Crystal & Symmetry & Case & experiment & Theory & Theoretical VBM–CBM gap [eV] \\
\hline
clinopyroxene magnesium metagermanate & #15 & - & MgGeO3 (Pbca): optical gap 5.68 eV (polycrystal, 295 K, diffuse reflectance) & PBE & 2.74 \\
orthorhombic germanium(II) sulfide & - & sheet, layer count 4 & GeS (Pnma): band gap 1.6 eV (nanostructure, 60 layers, absorption edge) & HSE06@PBE & 1.87 \\
(1 0 0) orthorhombic Al$_3$P$_2$As surface & #44 & film thickness 3.9 Å & - & LDA & 2.08 \\
Si3H & - & sheet, with Cl for the outermost H & - & HSE06@PBE & 1.35 \\
orthorhombic tridymite (SiO2) & C2221 & (110) surface, 4.4 Å film & bulk SiO2 (phase not stated): band gap 9.0 eV (300 K) & PBEsol+D3(BJ) & 5.45 \\
monoclinic Ga$_3$In$_2$N$_5$ & #5 & - & Ga3In2N5 (alloy, P63mc): band gap 2.05 eV (film, optical transmission) & HSE06+D3(BJ) & 1.79 \\
orthorhombic cuprous sulfate (Cu$_2$SO$_4$) & #70 & sheet, layer count 3 & - & PBE0+D3(BJ)-ATM & 3.97 \\
tetragonal GeSi$_3$O$_8$ & #81 & - & - & r2SCAN+rVV10 & 5.79 \\
(1 1 0) cubic SnLi$_2$Pb surface & #225 & film thickness 7.4 Å & - & WC & 0.00 \\
(11$\bar{2}$0) rhombohedral HgZnTe$_2$ surface & #160 & film thickness 11.3 Å & - & HSE06 & 1.53 \\
matlockite (PbFCl) & P4/nmm & - & band gap 5.2 eV (single crystal, reflection spectroscopy) & GLLB-SC & 5.83 \\
tetragonal aluminum orthophosphate (AlPO$_4$) & #82 & (1 0 0) facet, film thickness 10.1 Å & bulk AlPO4 (phase not stated): optical gap 8.1 eV & TPSS & 4.28 \\
(0001) hexagonal AuMg$_3$ surface & #194 & film thickness 12.7 Å & - & PBE & 0.00 \\
NaAgLi2S2 & P-4m2 & - & - & HSE06 & 2.68 \\
(1 1 0) orthorhombic ReWB surface & #69 & film thickness 8.1 Å & - & PBEsol & 0.00 \\
Sr3CaAs2H2 & Fmmm & - & - & PBE & 0.00 \\